Computed values

Ga2TeS, sheet | DFT (r2SCAN) | unit cell dimension a 3.852 Å | mean NN distance 2.470 Å | distance between the outermost atomic planes 4.746 Å | mean bond length at the S site for 3-fold coordination 2.418 Å
orthorhombic PtNiGeSi (space group Pmc2₁) | DFT (PBEsol) (remark: doubtful: it includes the strain energy of another functional's geometry) | ΔH_f -0.48 eV atom⁻¹
SnGeSi (space group P3m1) | DFT (LDA) | D(E) averaged from about 0.4 eV below to about 0.4 eV above E_F 0.054 states/eV per atom
CdIn2Se4 (space group I-42m), (101) surface, 15.9 Å film | PET-MAD-S 1.6 (machine-learned potential) | specific surface energy 0.48 J m⁻²
FeSe (space group P4/nmm), sheet, 2 layers | DFT (LDA) (remark: doubtful) | WF 4.46 eV [experiment: FeSe (P4/nmm): work function = 5.05 eV (on the (001) face, by laser photoemission, on a cleaved crystal)]
KMgSb (space group P4/nmm), (100) surface, 14.5 Å film | HSE06@PBE | electron affinity χ 2.42 eV
orthorhombic Al₅PSb₄ (space group Imm2) | PET-OMat-S (machine-learned potential) | ΔH_f -0.22 eV atom⁻¹
trigonal Ca₂AsCl (space group P3m1), Se-on-Cl substitution, 1 out of 9 | DFT (PBE) | calculated largest eigenvalue gap in the neighborhood of the Fermi level 1.779 eV | calculated HOMO-LUMO gap 0.000 eV